First-principles data

According to DFT (PBEsol), ScGaO₃ in R3m has a formation energy per atom of -2.54 eV per atom. According to SCAN, BaSi2 in P6/mmm (remark: doubtful: it includes the strain energy of another functional's geometry) has a formation energy per atom of -0.36 eV per atom. When BaSi2 (Pnma) is measured, the formation enthalpy is -140 kJ/mol (powder, Knudsen effusion vapour pressures). At the PET-MAD-S 1.6 (machine-learned potential) level, ordered In₀.₇₅Ga₀.₂₅S in I4̄2m shows a formation energy per atom of -0.64 eV per atom. At the PET-OMAD-S (machine-learned potential) level, GaIn₂As₃ in P3m1 shows a formation energy per atom of -0.21 eV per atom. At the r2SCAN meta-GGA level, Al₄TeSeS₂ in P3m1 (remark: doubtful: it includes the strain energy of another functional's geometry) shows a formation energy per atom of -0.78 eV per atom. At the PET-OMat-S (machine-learned potential) level, spinel CdIn₂Se₄ in Fd3̄m shows a formation energy per atom of -0.54 eV per atom. At the DFT-LDA level, In₂NP in R3m shows a formation energy per atom of -0.03 eV per atom. According to r2SCAN meta-GGA, ordered NiSi₀.₂₅Ge₀.₇₅ in Pmn2₁ has a formation energy per atom of -0.32 eV per atom. According to DFT (PBE), D022 VNi3 in I4/mmm (remark: doubtful: it includes the strain energy of another functional's geometry) has a formation energy per atom of -0.23 eV per atom. According to DFT (PBE), Sn₄Ni₃Co in R3 has a formation energy per atom of 0.00 eV per atom. According to SevenNet-0+D3(BJ) (machine-learned potential), ordered Al₁.₅In₀.₅O₃ in Pc has a formation energy per atom of -2.67 eV per atom. According to PET-OMAD-S (machine-learned potential), Sn₃HfC₄ in P4̄3m has a formation energy per atom of 0.56 eV per atom. At the DFT (PBEsol) level, NiPt in Pmmn shows a formation energy per atom of -0.04 eV per atom. Experimentally, NiPt (P4/mmm) has a formation enthalpy of -19 kJ/mol, or -0.096 eV/atom (298 K, calorimetry). At the DFT-LDA level, Pb2Sn2Se3Te3 in Cm shows a formation energy per atom of -0.25 eV per atom. According to r2SCAN meta-GGA, EuH₂ (europium(II) hydride) in Pnma (remark: doubtful: it includes the strain energy of another functional's geometry) has a formation energy per atom of -0.70 eV per atom. According to PET-MAD-S 1.6 (machine-learned potential), ordered MoSe₀.₅Te₁.₅ in P3̄m1 (P3̄m1-ordered, unlike-pair fraction 20%) (remark: doubtful: it includes the strain energy of another functional's geometry) has a formation energy per atom of -0.40 eV per atom. According to DFT-LDA, D03 W₃Ta has a formation energy per atom of -0.10 eV per atom. At the DFT-LDA level, ReMoS₄ in Cm (remark: doubtful: it includes the strain energy of another functional's geometry) shows a formation energy per atom of -0.79 eV per atom. At the DFT (PBEsol) level, Ge9Si in R3m shows a formation energy per atom of 0.01 eV per atom. At the DFT-LDA level, Sn₂Ag₃Ni₃ in Pmm2 (remark: doubtful: it includes the strain energy of another functional's geometry) shows a formation energy per atom of 0.07 eV per atom. At the DFT (PBE) level, NbSSe in P-6m2 (P-6m2 order with 5% unlike pairs) (remark: doubtful: it includes the strain energy of another functional's geometry) shows a formation energy per atom of -0.97 eV per atom. At the r2SCAN meta-GGA level, BiP₄TaO₁₀ in Pc shows a formation energy per atom of -1.80 eV per atom. According to MACE-MPA-0 (machine-learned potential), VTa₂N₃ in P3 has a formation energy per atom of -0.97 eV per atom. At the rev-vdW-DF2 level, Li2Pd in R3m shows a formation energy per atom of -0.24 eV per atom.